Within MN12-L, tetragonal ScZnAsO (P4/nmm) is found to have an electron effective mass of 1.23 m0.
rhombohedral Hf₂Mn₃Fe (R3̄m) (under uniaxial strain of -1% in the [0001] direction) was studied in r²SCAN (remark: doubtful; without LO-TO splitting), where its highest-frequency Γ mode without LO–TO splitting equals 331 1/cm.
tetragonal GaAl₄As₂Bi₃ (I4̄m2) (at the lattice parameters of GaAl₄As₂Sb₃) was studied in PBE0, where its computed band-gap energy equals 1.56 eV.
Within GGA-PBEsol, Cs2MgI4 (I4/mmm) is found to have a GH of 5.30 GPa, a polycrystalline Young's modulus (Hill) of 14.04 GPa, a C11 of 26.41 GPa, a C12 of 5.53 GPa, a C13 of 7.62 GPa and a C33 of 25.97 GPa.
Experimentally, unstrained Ti (P63/mmc) has a plasma energy of 2.52 eV (Drude fit by eye to infrared optical constants). Within GGA-PBEsol, alpha-Ti (P63/mmc) (+1.5% biaxial strain in the (10-10) plane, other dimensions held) is found to have a mean density of states in a window of roughly ±0.2 eV centred on EF of 1.168 states/eV per atom, a Fermi velocity averaged over the Fermi surface of 2.643 10⁵ m/s, a ħω_p (directional average) of 3.821 eV, a ⟨ρλ⟩ (orientational average) of 11.65 10⁻¹⁶ Ω m², a ΔE vs. the undeformed cell of 6.230 meV per atom and a direction-averaged in-plane stress σip (positive for tension) of 3.815 GPa.
orthorhombic AgAl₃ (Pmmm) was studied in EAM (force field), where its average volume per atom equals 16.7 A^3/atom.
ZrSn3S7Se (P3m1) was studied in SCAN (remark: doubtful: it includes the strain energy of another functional's geometry), where its formation energy per atom equals -0.77 eV/atom.
Within GGA-PBEsol, cubic LiNbPtCd (F4̄3m) is found to have a C44 of 100.7 GPa, a ν (Hill average) of 0.311, an isotropic aggregate VP of 4.734 km s⁻¹, a speed of sound (shear waves, polycrystal) of 2.477 km s⁻¹ and a Debye temperature from elastic wave velocities of 329.9 K.
cubic ZrMnCoGe (F4̄3m) was studied in HSE, where its lattice parameter a equals 5.986 Å, its volumetric mass density equals 8.599 g/cm³, its mean NN distance equals 2.592 Å, its shortest center-to-vertex distance in the Zr coordination polyhedron equals 2.592 Å and its longest Zr–neighbour distance in the first coordination sphere equals 2.592 Å.
triclinic K₄CuP₂S₈ (P1̄) was studied in HSE, where its computed band-gap energy equals 1.79 eV.
fcc calcium (ε = +3% along [111], all other strain components zero) was studied in HSE, where its mean density of states in a window of roughly ±0.2 eV centred on EF equals 0.960 states/eV per atom and its Fermi velocity averaged over the Fermi surface equals 5.717 10⁵ m/s.
Within HSE, trigonal Al₂PAs (P3m1) ((0001)-plane biaxial strain: +2.4%) is found to have a computed direct gap Eg,dir of 2.331 eV, a ΔE vs. the undeformed cell of 13.96 meV per atom and a direction-averaged in-plane stress σip (positive for tension) of 4.195 GPa.
Within GW (G0W0@HSE06), Ba2GaTaO6 (Fm-3m) is found to have a computed direct gap Eg,dir of 6.074 eV.
tetragonal V₇Cr (I4/mmm) was studied in HSE, where its mean density of states in a window of roughly ±0.2 eV centred on EF equals 1.177 states/eV per atom.
Within r²SCAN, TaNbCo3Ag (R3m) is found to have a mean density of states in a window of roughly ±0.2 eV centred on EF of 1.073 states/eV per atom.
When IrSi (Pnma) is measured, the volume is 13.99 Å³/atom (diffraction). Within HSEsol+SOC, tetragonal iridium monosilicide (P4/nmm) is found to have an average volume per atom of 13.4 A^3/atom.